- USi3 in Pm-3m: rev-vdW-DF2 enthalpy of formation -0.36 eV/atom [measured: formation enthalpy = -31.2 kcal/mol (298 K)]
- BiVO2(SeO3)2 in P21/c: AM05 calculated band-gap energy 2.37 eV
- Ca(OH)2 in P-3m1: LDA polycrystalline shear modulus G 26.0 GPa, aggregate Young's modulus 66.8 GPa, isotropic Poisson ratio ν 0.286, elastic stiffness c11 121 GPa, elastic stiffness c12 42.9 GPa, elastic stiffness c13 22.2 GPa [measured: shear modulus = 21.2 GPa (single crystal, Brillouin scattering), Young's modulus = 52.2 GPa (single crystal, Brillouin scattering), Poisson's ratio = 0.305, C11 = 102 GPa (single crystal, Brillouin scattering), C12 = 32.1 GPa (single crystal, Brillouin scattering), C13 = 8.4 GPa (portlandite, single crystal, Brillouin spectroscopy)]
- V2AlC MAX phase in P63/mmc: PBE+D3 enthalpy of formation -0.53 eV/atom [measured: formation enthalpy = -188.3 kJ/mol (298 K, from measured equilibrium temperature)]
- HfAu3 in Pmmn: r2SCAN V/N 18.0 Å3/atom
- Zn₂P₂S₆ in C2/m: revPBE+D3 a 5.887 Å, b-axis lattice constant 10.201 Å, c-axis lattice parameter 6.499 Å, beta 107.38 ° [measured: a = 5.958, b = 10.325, c = 6.765 Å (monoclinic layered, single crystal, single-crystal XRD, on the paper's own axes)]
- ReK₂H₉ in P6̄2m: rVV10 V/N 11.8 Å3/atom [measured: volume = 12.23 Å³/atom (diffraction)]
- Heusler GaVCo₂: optB88-vdW enthalpy of formation -0.29 eV/atom [measured: formation enthalpy = -113 kJ/mol (at 298 K, by direct synthesis calorimetry)]
- hexagonal perovskite Ta₄Ba₅O₁₅: PBEsol high-frequency dielectric constant 4.85
- SnBaS₂ in P2₁/c: r2SCAN+rVV10 enthalpy of formation -1.53 eV/atom
- Fe₂P in P6̄2m: BLYP spin contribution to the Fe magnetic moment 2.22 μB [measured: ordered moment = 0.92 μB (single crystal, for Fe, 77 K, polarized neutron diffraction at liquid-nitrogen temperature)]
- rock-salt SmTe, 4f electrons treated as valence: r2SCAN calculated band-gap energy 0.00 eV [measured: band gap = 0.63 eV (cubic, 4f-5d transition)]
- scheelite GdLiF₄: r2SCAN+D3 elastic stiffness c33 166 GPa, elastic stiffness c44 38.6 GPa, elastic stiffness c66 24.1 GPa
- B1 NaBr: r2SCAN+rVV10 atomisation energy per atom 3.11 eV/atom [measured: cohesive energy = 138.7 kcal/mol, or 3.007 eV per atom]
- MnYO₃ in P6₃cm: PBEsol a 6.053 Å, c-axis lattice parameter 11.409 Å [measured: a = 6.128, c = 11.411 Å (180 K, diffraction)]
- CuSr₂O₂Cl₂ in I4/mmm: HSE06 a 3.963 Å, c-axis lattice parameter 15.994 Å [measured: a = 3.972, c = 15.613 Å (K2NiF4-type body-centred tetragonal, 300 K, neutron diffraction)]
- Er in P63/mmc: HSEsol (remark: 4f moments left out) net magnetic moment μ 0.62 μ_B/atom [measured: saturation moment per atom = 9.1 μB]
- SiS2-type BeCl₂: r2SCANh a 5.407 Å, b-axis lattice constant 10.074 Å, c-axis lattice parameter 5.224 Å [measured: a = 5.285, b = 9.807, c = 5.227 Å (diffraction, on the paper's own axes)]
- NaCl-type SrSe: rev-vdW-DF2 (remark: without LO-TO splitting) ω_max(Γ) 137 cm^-1 [measured: zone-centre TO phonon = 141 cm⁻¹]
- tiemannite (HgSe): rev-vdW-DF2 compressional wave velocity v_p 2.83 km s⁻¹, transverse sound velocity v_t 1.24 km s⁻¹, Debye temperature 132 K [measured: Debye temperature = 152 K (zinc blende, from elastic constants)]
- rock-salt SrS in Fm3̄m: r2SCAN+rVV10 V/N 27.2 Å3/atom [measured: volume = 27.26 Å³/atom (diffraction)]
- Ir: LDA net magnetic moment μ 0.00 μ_B/atom
- RhAs3 in Im-3: HSE06 enthalpy of formation -0.60 eV/atom
- rhombohedral Sb: optB88-vdW V/N 32.1 Å3/atom [measured: volume = 29.99 Å³/atom (78 K, diffraction)]
- L12 AlNi₃: vdW-DF2 polycrystalline shear modulus G 67.7 GPa, aggregate Young's modulus 177 GPa, isotropic Poisson ratio ν 0.305, elastic stiffness c11 203 GPa, elastic stiffness c12 125 GPa, elastic stiffness c13 125 GPa [measured: shear modulus = 77 GPa (γ', polycrystalline average), Young's modulus = 203.1 GPa (cubic L12, ceramic, 300 K), Poisson's ratio = 0.308 (γ', polycrystalline average), C11 = 224 GPa (single crystal), C12 = 149 GPa]
- tetragonal LaC₂ in I4/mmm: PET-OMATPES (a learned potential that was trained on r2SCAN), at its own relaxed structure and not DFT's enthalpy of formation -0.34 eV/atom [measured: formation enthalpy = -17 kcal/mol (298 K)]
- NaCl-type UN: revPBE+D3 net magnetic moment μ 0.60 μ_B/atom
- CrSmO₃ in Pnma: vdW-DF2 a 5.692 Å, b-axis lattice constant 7.817 Å, c-axis lattice parameter 5.467 Å [measured: a = 3.812 Å (perovskite, cubic or pseudocubic perovskite cell, on the paper's own axes)]
- grossular garnet Al₂Ca₃Si₃O₁₂: B3LYP ε(0) 9.2 [measured: static permittivity = 8.53 (grossular, 298 K)]
- Pb2O3 in P21/c: SCAN a 7.587 Å, b-axis lattice constant 5.667 Å, c-axis lattice parameter 7.856 Å, beta 113.10 °
- Ta in Im3̄m: OFR2 V/N 17.7 Å3/atom [measured: volume = 18.01 Å³/atom (diffraction)]
- Cs in Im-3m: BEEF-vdW a 6.261 Å [measured: a = 6.045 Å (bcc, probably low temperature)]